Calculated properties

r2SCAN run on NiSi, thin film exposing the (001) face, approximately 9 Å thick, with Ir on the outermost Ni sites finished: work function = 4.90 eV
PET-MAD-S 1.6+D3(BJ) (machine-learned potential) run on cubic perovskite MgRbF3 (No. 221) finished: volume = 13.2 Å³ per atom
LDA run on Ti6CN5 (P-1), F substituting for N (site 1 of 3), 1 in 10 finished: density of states within about 0.4 eV of the Fermi level = 0.419 states/eV per atom
PBE+D3 run on ordered Mg0.25Zn0.75O (010) surface (No. 8), film thickness 8.1 Å finished: electron affinity = 4.12 eV
revPBE+D3(BJ) run on δ-GaSe (P63mc), sheet, 4 layers finished: hole mass (harmonic mean over directions) = 3.008 m_e
PBE run on W2AlSi3 (No. 99) finished: density of states within about 0.2 eV of the Fermi level = 0.347 states/eV per atom
PBE run on La2Y2Lu2O9 (No. 156) finished: calculated widest gap near the Fermi level = 3.611 eV, calculated gap between filled and empty levels = 3.611 eV
PBE run on CdIn3 (P63/mmc), (0001) surface, 5.4 Å film (remark: doubtful) finished: density of states at the Fermi level = 0.404 states/eV per atom
HSE06 run on Ti3VO8 (No. 65), neutral oxygen monovacancy (v_O) (site 2 of 3), supercell of 24 atoms finished: net spin moment of the cell = 4 μB, largest spin moment on one atom = 1.390 μB
PBE run on ordered In0.6Ga0.4As0.6Sb0.4 (11-20) surface (No. 160), film thickness 8.8 Å finished: ionization potential = 4.78 eV
PBE run on In2AlAsSb2 (P3m1), (11-20) surface, 4.5 Å film finished: surface energy = 0.28 J/m²
PBE run on SrNi2Ge2 (No. 139) finished: volume = 18.3 Å³ per atom
MS2 run on Mg2CoO4 (No. 227), neutral magnesium-on-cobalt antisite defect (MgCo), supercell of 28 atoms finished: net spin moment of the cell = 6.951 μB, largest spin moment on one atom = 3.146 μB
PBEsol run on willemite-II Si3N4, gallium-for-silicon substitution (GaSi), on 1 of 12 sublattice sites finished: lattice constant a = 6.501 Å, mean distance from the doped site to its 4 nearest neighbours = 1.900 Å, change in volume per atom = 2.083 %
HSE06@PBE run on MgAu2SiS4 (Pmn21) finished: calculated band gap = 2.58 eV
PBE run on InAs, thin film exposing the (110) face, approximately 9 Å thick, with P on the outermost As sites finished: calculated smallest direct gap = 0.811 eV
r2SCAN+D3(BJ) run on MgLiP (No. 189), tellurium-for-phosphorus substitution (TeP) (next to 3 Li and 6 Mg), 5.56% Te doping finished: calculated widest gap near the Fermi level = 0.689 eV, calculated gap between filled and empty levels = 0.000 eV [experimental value: undoped MgLiP (F-43m): band gap 2.43 eV (optical)]
PBE run on GeSSe (No. 9) (remark: doubtful: it includes the strain energy of another functional's geometry) finished: energy of formation = -0.27 eV per atom
HSE06 run on ordered PtTe0.25S0.75Se, two-dimensional crystal (remark: doubtful) finished: electron affinity = 4.28 eV
SCAN run on cubic BaSnO3 (Pm-3m), Sr substituting for Ba, 1 in 8 (remark: doubtful: it includes the strain energy of another functional's geometry) finished: substitution energy = -0.01 eV
LDA run on TaSTe (No. 119), neutral tantalum self-interstitial (Ta_i), supercell of 24 atoms finished: density of states within about 0.4 eV of the Fermi level = 0.453 states/eV per atom
r2SCAN run on In3Al2GaN6 (No. 8), neutral aluminum monovacancy (VAl), supercell of 36 atoms finished: net spin moment of the cell = 3 μB, largest spin moment on one atom = 0.564 μB
PBE0@PBE run on Ta2O5 (010) surface (No. 65), film thickness 19.7 Å finished: electron affinity = 3.80 eV [experimental value: Ta2O5 (phase not stated): electron affinity 3.3 eV]
PBEsol run on ordered Ge0.5Si4.5C2 (No. 8), neutral carbon-on-silicon antisite defect (CSi) (site 9 of 9), supercell of 42 atoms finished: density of states within about 0.4 eV of the Fermi level = 0.160 states/eV per atom
optB86b-vdW run on TaW3S8 (No. 8) (remark: doubtful: it includes the strain energy of another functional's geometry) finished: energy of formation = -1.03 eV per atom
AM05 run on Nb3W (No. 225) finished: density of states within about 0.4 eV of the Fermi level = 0.993 states/eV per atom, highest zone-centre vibration of the computed cell = 240.4 cm⁻¹, energy of mixing from Nb and W in the Im-3m structure = -27.76 meV/atom
PBE run on MgSbF5 (P21/c), Ag substituting for Mg, 1 in 4 finished: net spin moment of the cell = 1 μB, largest spin moment on one atom = 0.525 μB
MACE-MPA-0 (machine-learned potential) run on ordered Hf0.5Zr0.5O2 (110) surface (No. 88), film thickness 3.6 Å finished: surface energy = 0.83 J/m²
PBE run on Ti2TaWCo8 (No. 156) finished: volume = 12.3 Å³ per atom
MS2 run on PtPdSi (No. 119), gold-for-platinum substitution (AuPt), on 1 of 8 sublattice sites (remark: doubtful: it includes the strain energy of another functional's geometry) finished: substitution energy = 1.37 eV
LDA run on LaRu4P12 (Im-3), Ni substituting for Ru, 1 in 8 finished: density of states within about 0.4 eV of the Fermi level = 0.151 states/eV per atom
MACE-MPA-0 (machine-learned potential) run on HInO2 (100) surface (No. 31), film thickness 13.3 Å finished: surface energy = 1.15 J/m²